Calculated properties

- 1T-tin diselenide, biaxially strained by -3% in the (0001) plane: PBE+D3(BJ) (remark: doubtful) one-third of the trace of the high-frequency dielectric tensor 12.02; vs observed: unstrained SnSe2 (P-3m1): electronic permittivity 10.7 (in the basal plane)
- CuAlTi$_{2}$O$_{6}$ (R3, No. 146), biaxially strained by -1.2% in the (0001) plane: DFT-PBEsol (remark: doubtful) one-third of the trace of the high-frequency dielectric tensor 9.574, polarization-averaged long-wavelength refractive index 3.094
- ZnSnO$_{2}$ (Pm, No. 6): DFT-PBEsol (remark: doubtful) one-third of the trace of the high-frequency dielectric tensor 7.308
- wurtzite CuI (P63mc), +1.6% uniaxial strain along [0001], other dimensions held: DFT-PBE (remark: doubtful) one-third of the trace of the high-frequency dielectric tensor 6.163, polarization-averaged long-wavelength refractive index 2.483; vs observed: unstrained CuI (F-43m): refractive index 2.346 (at 589 nm, 298 K); unstrained CuI (zincblende, F-43m): electronic permittivity 5.5
- CdZn$_{3}$S$_{2}$Se$_{2}$ (P3m1, No. 156), biaxially strained by -1.2% in the (0001) plane: DFT-PBE (remark: doubtful) one-third of the trace of the high-frequency dielectric tensor 6.977, polarization-averaged long-wavelength refractive index 2.642
- rutile tin dioxide: DFT-PBE (remark: doubtful) one-third of the trace of the high-frequency dielectric tensor 4.564, polarization-averaged long-wavelength refractive index 2.136; vs observed: electronic permittivity 4.1 (approximate value), refractive index 2 (at 589 nm)
- ZnO (zinc oxide), +2% strain along the [0001] axis, no transverse cell relaxation: DFT-PBE (remark: doubtful) one-third of the trace of the high-frequency dielectric tensor 5.787; vs observed: unstrained ZnO (wurtzite, P63mc): electronic permittivity 3.75
- NaSbF6 (Fm-3m), +1.6% uniaxial strain along [110], other dimensions held: DFT-PBEsol one-third of the trace of the high-frequency dielectric tensor 1.741, polarization-averaged long-wavelength refractive index 1.320
- tetragonal BaTiO3 (P4mm): PBE+U one-third of the trace of the high-frequency dielectric tensor 5.639, polarization-averaged long-wavelength refractive index 2.375, double refraction (n$_{e}$ − n$_{o}$) -0.091; vs observed: electronic permittivity 5.4, refractive index 2.365 (at 546 nm), size of the birefringence 0.064 (single crystal, at 600 nm)
- NaCl (sodium chloride), keeping the NaBr lattice: PBE+D3(BJ) one-third of the trace of the high-frequency dielectric tensor 2.398, polarization-averaged long-wavelength refractive index 1.548, double refraction (n$_{e}$ − n$_{o}$) 0.000; vs observed: unstrained NaCl (cubic, Fm-3m): electronic permittivity 2.25; unstrained NaCl (phase not stated): refractive index 1.544 (at 530 nm, 298 K, wavelength approximate)
- Cs$_{2}$BrI (P4/mmm, No. 123), biaxially strained by -1% in the (001) plane: DFT (LDA) one-third of the trace of the high-frequency dielectric tensor 3.207
- CuAu-ordered Ga$_{2}$PAs (P$\bar{4}$m2, No. 115), biaxially strained by +1% in the (001) plane: DFT-PBE (remark: doubtful) one-third of the trace of the high-frequency dielectric tensor 13.34
- Ga3PAs2 (I-4m2), on the lattice of Al3PAs2: DFT-PBE (remark: doubtful) one-third of the trace of the high-frequency dielectric tensor 14.23, polarization-averaged long-wavelength refractive index 3.773
- CdZnSe$_{2}$ (P3m1, No. 156): DFT-PBEsol (remark: doubtful) one-third of the trace of the high-frequency dielectric tensor 7.995, polarization-averaged long-wavelength refractive index 2.828
- tetragonal bismuth oxybromide: DFT (LDA) one-third of the trace of the high-frequency dielectric tensor 6.985, polarization-averaged long-wavelength refractive index 2.643, double refraction (n$_{e}$ − n$_{o}$) -0.388; vs observed: BiOBr (layered BiOBr, P4/nmm): refractive index 2.2 (nanostructure, at 1550 nm, in the basal plane, spectral ellipsometry)
- GaP (gallium phosphide), 4 GPa: DFT-PBE one-third of the trace of the high-frequency dielectric tensor 10.25; vs observed: GaP (F-43m) at ambient pressure: electronic permittivity 9.08